Calculations on TaNb3Ni2 in Fmm2, no. 42 with LDA yield an electronic density of states near the Fermi level (within about 0.4 eV) of 1.050 states/eV per atom. With MACE-MPA-0 (machine-learned potential), we obtain for SrIrRhO6 in P312 a stiffness matrix element C44 of 24.69 GPa, a νH of 0.332, an aggregate compressional wave velocity VP of 4.454 km/s, a S-wave velocity of the polycrystalline material of 2.235 km/s and a Debye characteristic temperature from elastic data of 305.8 K. Calculations on KSrHgAs in F-43m with HLE16 yield a relative permittivity εr (electronic contribution, averaged over directions) of 12.05, a n∞ (orientational average) of 3.471 and a double refraction (ne − no) of 0.000. Calculations on YRhGe3 in I4mm, no. 107 with r²SCAN (remark: without LO-TO splitting) yield a highest Γ-point phonon frequency of 275 1/cm. With r2SCAN+SOC, we obtain for BaCaAg2As2 in P-3m1 (-2% biaxial strain in the (11-20) plane) a mean atomic volume of 24.1 Å³/atom. With HSE06, we obtain for Ba2TcH7 in Cm (+6.75% shear strain between [001] and [010]) (remark: doubtful: the cell may not be fully relaxed; without LO-TO splitting) a highest Γ-point phonon frequency of 1971 1/cm. Calculations on Sn2S3Te in Pm, no. 6 with r2SCAN+D3(BJ) yield a mean atomic volume of 26.0 Å³/atom. With HSE06, we obtain for BaMn2Sn2 in I4/mmm, no. 139 a mean atomic volume of 27.4 Å³/atom. Calculations on sodium tetrachloroindate (NaInCl4) in I-4, no. 82 with GGA-PBEsol yield a conduction-band effective mass of 0.72 mₑ. With Stillinger-Weber (force field), we obtain for Cd4SSe2Te in Pmm2, no. 25 (remark: without LO-TO splitting) a highest Γ-point phonon frequency of 364 1/cm. With r²SCAN, we obtain for BaPdLi2 in R-3m, no. 166 an electronic density of states near the Fermi level (within about 0.2 eV) of 0.585 states/eV per atom, a mean Fermi velocity ⟨vF⟩ of 3.515 10⁵ m/s, an orientationally averaged unscreened plasma frequency of 3.068 eV, a free-carrier plasma energy in the ab plane of 2.882 eV, a c-axis Drude plasma frequency of 3.410 eV and a direction-averaged ρλ of 23.87 10⁻¹⁶ Ω m². Calculations on KGaGeSeS3 in P1, no. 1 with HSE06 yield an enthalpy of formation of -0.79 eV atom⁻¹. With GGA-PBEsol, we obtain for InGaSTe2 in Cc, no. 9 ((001) in-plane biaxial strain of -0.5%) a strain energy per atom of 0.276 meV per atom and a direction-averaged in-plane stress σip (positive for tension) of -0.297 GPa. Calculations on PbO2 in Pnnm (at 3 GPa) with MACE-MPA-0 (machine-learned potential) (remark: doubtful; without LO-TO splitting) yield a highest Γ-point phonon frequency of 615 1/cm. Experimentally, PbO2 (P42/mnm) at ambient pressure has a highest zone-centre phonon of 653 cm⁻¹ (Raman). With r²SCAN, we obtain for dialuminum tritelluride (Al2Te3) in Imm2, no. 44 a length of lattice vector a of 4.197 Å, a b-axis lattice constant of 12.69 Å, a unit cell dimension c of 6.149 Å, a crystal density of 4.430 g/cc and an avg. NN distance rNN of 2.596 Å. As measured, Al2Te3 (hexagonal, P63mc) has a density of 4.5 g/cm³. Calculations on diantimony trisulfide (Sb2S3) in P2_1/c, no. 14 ((010) in-plane biaxial strain of -1.6%) with r2SCAN+D3(BJ) yield a calculated E_gap of 1.71 eV. Experiment gives unstrained Sb2S3 (orthorhombic stibnite, Pnma) a band gap of 1.7 eV (single crystal, optical absorption). Calculations on TiWNi2Zn2 in P-3m1, no. 164 with MS0 yield an enthalpy of formation of -0.14 eV atom⁻¹. Calculations on Hf3Ge3N8 in R-3m, no. 166 with GGA-PBEsol yield a Hill shear modulus of 115.2 GPa, a Young's modulus (Voigt–Reuss–Hill average) of 292.8 GPa, a stiffness matrix element C11 of 379.1 GPa, a stiffness matrix element C12 of 123.8 GPa, a stiffness matrix element C13 of 124.5 GPa and a stiffness matrix element C33 of 411.1 GPa. With GFN1-xTB (tight binding), we obtain for V6C3N2 in C2/m a mean atomic volume of 9.1 Å³/atom. With r²SCAN, we obtain for AlGaP2 in P-4m2, no. 115 (superlattice with 1/1 periodicity) a lattice thermal conductivity at 300 K, averaged over x, y and z of 52.86 W m⁻¹ K⁻¹, a lattice contribution to the thermal conductivity normal to the c axis at 300 K of 56.47 W m⁻¹ K⁻¹, a lattice thermal conductivity κL along c at 300 K of 45.62 W m⁻¹ K⁻¹ and a mean phonon thermal conductivity κph at 300 K, excluding phonon-isotope scattering of 54.46 W m⁻¹ K⁻¹. Calculations on Sr2SF2 in P-3m1, no. 164 with vdW-DF-C09 yield an incompressibility of 64 GPa. With r²SCAN, we obtain for Sr2ZnNAs in P2_1/m, no. 11 (remark: without LO-TO splitting) a highest Γ-point phonon frequency of 601 1/cm. With r²SCAN, we obtain for MgSc2Zn in Fm-3m, no. 225 an enthalpy of formation of -0.20 eV atom⁻¹. With rev-vdW-DF2, we obtain for dicesium oxide (Cs2O) in P-3m1, no. 164 a lowest zone-centre optic mode frequency (negative when imaginary) of 51.07 1/cm, a lattice thermal conductivity at 300 K, averaged over x, y and z of 1.129 W m⁻¹ K⁻¹, a lattice contribution to the thermal conductivity normal to the c axis at 300 K of 1.520 W m⁻¹ K⁻¹, a lattice thermal conductivity κL along c at 300 K of 0.347 W m⁻¹ K⁻¹ and a mean phonon thermal conductivity κph at 300 K, excluding phonon-isotope scattering of 1.129 W m⁻¹ K⁻¹.